{"formula": "orthorhombic Al₉Co₃Nd₂", "sg": "Cmcm, #63", "xc": "DFT (r2SCAN)", "volume [Å³/atom]": 16.1}
{"formula": "orthorhombic Al₂ZnGeN₄", "sg": "Pmn2₁, #31", "xc": "G0W0 with spin-orbit coupling", "theoretical band gap [eV]": 4.87}
{"formula": "orthorhombic Y₂AsO", "sg": "Pmmn, #59", "xc": "DFT (r2SCAN)", "volume [Å³/atom]": 21.0}
{"formula": "hexagonal NbCrBa₂O₆", "sg": "P6₃/mmc, #194", "case": "temperature: 300", "xc": "Boltzmann equation in PBEsol", "remark": "without scattering by spins", "mean lattice thermal conductivity at 300 K by the Boltzmann equation in PBEsol [W/(m K)]": 5.09, "lattice thermal conductivity in its worst direction at 300 K by the Boltzmann equation in PBEsol [W/(m K)]": 4.75, "ratio of the best direction's lattice thermal conductivity to the worst's at 300 K by the Boltzmann equation in PBEsol": 1.11}
{"formula": "monoclinic lead cobalt tungstate", "sg": "C2/m, #12", "xc": "Meep, on r2SCAN+U with the gap of HSE06", "wire-grid extinction ratio at 248 nm [dB]": 37.0, "wire-grid transmittance at 248 nm [%]": 35}
{"formula": "zinc-blende GaAs", "sg": "F-43m", "xc": "hybrid DFT (HSE06)", "complexity factor of the holes in HSE06": 2.0, "hole mass in HSE06, in the lightest direction [mₑ]": 0.38, "hole mass in HSE06, in the heaviest direction [mₑ]": 0.38, "least vertical distance from the holes' band to the next, near its edge, in HSE06 [eV]": 0.00, "assured complexity factor of the holes in HSE06": 2.0, "assured density-of-states mass of the holes in HSE06 [mₑ]": 0.60}
{"formula": "chalcopyrite ZnGeP2", "sg": "I-42d", "xc": "DFT (r2SCAN)", "lattice thermal conductivity along a at 300 K by the Boltzmann equation in r2SCAN [W/(m K)]": 41.42, "lattice thermal conductivity along b at 300 K by the Boltzmann equation in r2SCAN [W/(m K)]": 41.42, "lattice thermal conductivity along c at 300 K by the Boltzmann equation in r2SCAN [W/(m K)]": 41.57, "free path beyond which half of the heat is carried at 300 K by the Boltzmann equation in r2SCAN [nm]": 509.3, "mean lattice thermal conductivity with one isotope of each element at 300 K by the Boltzmann equation in r2SCAN [W/(m K)]": 45.10, "share of the heat-carrying phonons' scattering that is by four-phonon collisions at 300 K by the Boltzmann equation in r2SCAN [%]": 9.0, "experimental value": "thermal conductivity = 35 W/(m K) (in the basal plane, 300 K), thermal conductivity = 36 W/(m K) (chalcopyrite, single crystal, along c)"}
{"formula": "orthorhombic Ni₃CuO₄", "sg": "Cmmm, #65", "xc": "r2SCAN+U, at 300 K with vibrations", "volume at 300 K with vibrations by r2SCAN+U [Å³ per atom]": 9.40}
{"formula": "orthorhombic CuNd₃O", "sg": "Cmcm, #63", "xc": "DFT (r2SCAN)", "mean ε2 of the transitions between bands from 800 to 2500 nm": 32.0, "mean absorption of a small sphere in water from 700 to 1350 nm [μm² per μm³]": 5.9, "mean absorption of a small sphere in water from 400 to 700 nm [μm² per μm³]": 26.2}
{"formula": "monoclinic Al₃GaN₄", "sg": "Pm, #6", "xc": "a thermal average over PBEsol's bands (fitted to HSE06's)", "electrons' conductivity mass on HSE06's bands [mₑ]": 0.295}
{"formula": "tetragonal SnGa₂Te", "sg": "I4̄2d, #122", "xc": "HSE06 with spin-orbit coupling where it matters, at 300 K", "density-of-states mass of the holes in HSE06 [mₑ]": 0.50}
{"formula": "orthorhombic CuCa₂Si", "sg": "Amm2, #38", "xc": "DFT (r2SCAN)", "magnetic moment [μB/atom]": 0.00}